DFT results

Q: What does DFT (LDA) give for the (110) facet of gallium phosphide (GaP) (11.5 Å thick film)?
A: The E_vac − E_CBM is 4.5 eV.
Measurements on it find an electron affinity of 3.74 eV ((110) face, photoemission ionisation energy less the band gap).

Q: What does DFT (PBE) give for a CaCuP(11-20) slab (space group #194) (4.0 Å thick film)?
A: The E_vac − E_CBM is 2.9 eV.

Task: estimate the hybrid DFT (HSE06) result for a sheet of Zr2TeSe3.
Answer: E_vac − E_CBM 5.1 eV

Task: estimate the DFT (PBEsol) result for a Ge5SSe2Te2(010) slab (space group #8) (6.0 Å thick film) (remark: doubtful: the cell's symmetry or starting geometry may have kept it from a lower structure).
Answer: E_vac − E_CBM 4.3 eV

Task: estimate the DFT (PBE) result for a wurtzite indium antimonide(11-20) slab (9.1 Å thick film).
Answer: E_vac − E_CBM 3.6 eV
As measured, InSb (zincblende, F-43m) has an electron affinity of 4.6 eV (300 K).

Q: What does DFT (PBEsol) give for a sheet of 3R-MoS2 (space group R3m) (3 layers) (remark: doubtful)?
A: The E_vac − E_CBM is 4.4 eV.
When MoS2 (P63/mmc) is measured, the electron affinity is 4 eV.

Q: What does DFT (PBEsol) give for an isolated sheet of In3Ga3Se4Te2?
A: The E_vac − E_CBM is 4.0 eV.

Q: What does HSE06@PBE give for a MgCd2S3(100) slab (space group #31) (4.1 Å thick film)?
A: The E_vac − E_CBM is 3.4 eV.

Task: estimate the DFT (PBEsol) result for a BSbO4(100) slab (space group #82) (9.6 Å thick film).
Answer: E_vac − E_CBM 4.2 eV

Q: What does DFT (PBE) give for an α-tin(110) slab (space group #227) (H-terminated 9.2 Å slab)?
A: The E_vac − E_CBM is 3.9 eV.

Q: What does DFT (PBE) give for a Na3Li3Bi2(11-20) slab (space group #187) (10.4 Å thick film)?
A: The E_vac − E_CBM is 3.1 eV.

Task: estimate the DFT (PBEsol) result for a sheet of Sn2PtSSe5 (remark: doubtful).
Answer: E_vac − E_CBM 4.7 eV